Simulation summary

r2SCAN+rVV10 gives the (001) face of Sr2TcO4 in I4/mmm (19.2 Å film) (remark: doubtful: it includes the strain energy of another functional's geometry) a surface energy per unit area of 0.99 J/m2.
r2SCAN+rVV10 predicts that a neutral Br monovacancy (V_Br) (site 1 of 2) in WTlOBr4 in C2/m (28-atom cell) has a DOS within ~0.4 eV of E_F of 0.578 states/eV per atom.
PBEsol predicts that HfIr2Ga in Fmmm has a θ_D from elastic constants of 317.3 K.
HSE06 gives substitutional N on the O site (N_O) (site 8 of 8) in MgCd3Zn4O8 in Pm (1 in 16) a lattice parameter a of 5.915 Å, a b-axis length of 3.386 Å, a c lattice constant of 10.76 Å, a doped-site bond distance d_avg, averaged over the 4 nearest neighbours of 2.075 Å and a change in average atomic volume of 0.185 %.
PBEsol gives HfTa2Ge2 in P4/mbm a lowest optical-branch frequency at the BZ center (negative for an imaginary mode) of 87.67 cm^-1.
LDA predicts that a neutral Sn monovacancy (V_Sn) in ZrRuFeSn in F-43m (32-atom cell) has a net μ_spin per cell of 1.942 μB and a largest local spin magnetic moment μ_spin of 0.381 μB.
r2SCAN gives substitutional Fe on the Mn site (Fe_Mn) (site 2 of 4) in Mn4PAs3 in Pm (1 in 16) (remark: doubtful) a substitution energy of 0.93 eV.
SOGGA gives a (110) film of CuGeP2 (about 8 Å thick (on the ordered crystal's own axes)) a work function of 4.95 eV.
SevenNet-l3i5+D3(BJ) (machine-learned potential) predicts that Sr6TiO8 in Fm-3m has an aggregate compressional wave velocity V_P of 6.065 km/s, a S-wave velocity of the polycrystalline material of 3.527 km/s and a θ_D from elastic constants of 454.4 K.
HSE06 gives substitutional Zn on the Al site (Zn_Al) in Al2SiTe in I-42d (1 in 16) a calculated largest energy gap near the Fermi level of 1.383 eV and a calculated energy gap between occupied and unoccupied states of 0.000 eV.
HSE06 predicts that the (010) face of Cd2Zn3S4Se in Imm2 (7.9 Å film) has a calculated band-gap energy of 2.51 eV.
HSE06 gives the (11-20) surface of Nb4ZnSnC2 in P-6m2 (4.8 Å film) (remark: doubtful: it includes the strain energy of another functional's geometry) a surface energy per unit area of 2.27 J/m2.
PBEsol gives substitutional Pb on the Al site (Pb_Al) (next to 6 Al, 4 Cu and 4 Rh) in RhCu2Al3 in P4/mmm (1 in 12) a substitution energy of 2.77 eV.
HSE06 predicts that Cd4MgS3Te2 in Cm has a calculated band-gap energy of 1.66 eV.
PBEsol gives a neutral Hf vacancy in ScHfTaO6 in P42nm (36-atom cell, from the pure elements) a ΔE_f of 16.93 eV.
DD-r2SCANH predicts that a neutral Zn monovacancy (V_Zn) (site 1 of 2) in MgZnO2 in C222 (24-atom cell) has a calculated largest energy gap near the Fermi level of 2.739 eV, a calculated energy gap between occupied and unoccupied states of 2.739 eV, a net μ_spin per cell of 2 μB and a largest local spin magnetic moment μ_spin of 0.505 μB. When MgZnO2 (alloy, P63mc) is measured, the band gap is 4.5 eV (film).